| Formula | Symmetry | System | Method | Remark | Magnetic moment [Bohr magnetons per atom] | measured |
|---|---|---|---|---|---|---|
| Co$_{2}$ScKO$_{6}$ | P4/mmm, #123 | - | GGA-PBEsol | - | 0.25 | - |
| LiMn2N2F2 | Cm | +1% biaxial strain in the (001) plane, other dimensions held | GGA-PBE | not the ground state | 1.00 | - |
| AlCu$_{3}$Ni$_{2}$ | Pm, #6 | - | WC | - | 0.08 | - |
| ThMn2 | P63/mmc | spins alternating (11-20) planes | AM05 | - | 0.06 | - |
| NiCoFe | I4mm, #107 | +2% biaxial strain in the (100) plane | DFT-LDA | - | 1.59 | unstrained Fe0.333Co0.333Ni0.333 (alloy, Fm-3m): saturation moment per atom = 1.702 μB (5 K, SQUID magnetometry) |
| NiPtCoFe | Pmmm, #47 | +1.2% biaxial strain in the (010) plane | DFT-LDA | - | 1.36 | unstrained Fe0.25Co0.25Ni0.25Pt0.25 (alloy, Fm-3m): saturation moment per atom = 1.464 μB (magnetization isotherm at 50 K) |
| AgFeH4 | Cmmm | - | rev-vdW-DF2 | - | 0.30 | - |
| IrNi2 | I4/mcm | - | r²SCAN | - | 0.64 | - |
| Re$_{2}$S$_{3}$Te | P3m1, #156 | - | revPBE | - | 0.00 | - |
| TiCrCN | P4/mmm, #123 | - | GGA-PBE | - | 0.37 | - |
| VOS | Pmn2$_{1}$, #31 | - | RPBE | - | 0.28 | - |
| FeCaB$_{3}$O$_{7}$ | Cmme, #67 | - | r²SCAN | - | 0.00 | - |